DFT results

- Mg4TeSe3 (P-43m, #215): r2SCAN+rVV10 formation energy -1.33 eV/atom
- MnP2O6 (C2/c): r2SCAN+U V/N 12.1 Å³ per atom
- Cr5SiB2 (I4/mcm), wavelength: 350, thickness: 10: PBEsol, for the best-conducting or the mean polarisation (remark: above a zero of ε1 at 1.61 eV that is too damped to count) energy of the lowest-lying plasmon mode for the most conducting or the mean polarization 23.10 eV
- ZnMn2O4 (I41/amd): r2SCAN, at 300 K with vibrations equilibrium volume at room temperature (r2SCAN + phonons) 10.86 Å³ per atom [experimental value: volume = 10.80 Å³/atom (diffraction)]
- TiMoN2 (P63/mmc, #194), temperature: 300: Boltzmann equation in r2SCAN (remark: without scattering by electrons; metallic, and in good metals electrons carry most of the heat; the lattice part leaves out scattering by electrons, so may be too high) average lattice thermal conductivity at room temperature (r2SCAN) 6.98 W/(m·K), minimum over directions of the lattice thermal conductivity κl at room temperature from r2SCAN Boltzmann transport 5.56 W/(m·K), max/min LTC anisotropy at room temperature (DFT-r2SCAN + BTE) 1.38
- brownmillerite-type Sr2In2O5: r2SCAN+rVV10 formation energy -2.41 eV/atom
- NaBaB12 (Fm-3m, #225): DFT-r2SCAN V/N 10.7 Å³ per atom
- potassium tellurite (K2TeO3) (P-3, #147), (01-11) surface: DFT-r2SCAN (remark: perhaps lowered by a distortion) surface formation energy 0.29 J/m²
- MgCdSeS (P3m1, #156): DFT-r2SCAN net spin moment 0.00 μB per atom
- Zn3GaAlO6 (R3m, #160): DFT-r2SCAN formation energy -2.08 eV/atom
- Hf3ZrN2 (Pm, #6): DFT-r2SCAN formation energy -1.36 eV/atom
- spinel nickel germanate: DFT-r2SCAN net spin moment 0.00 μB per atom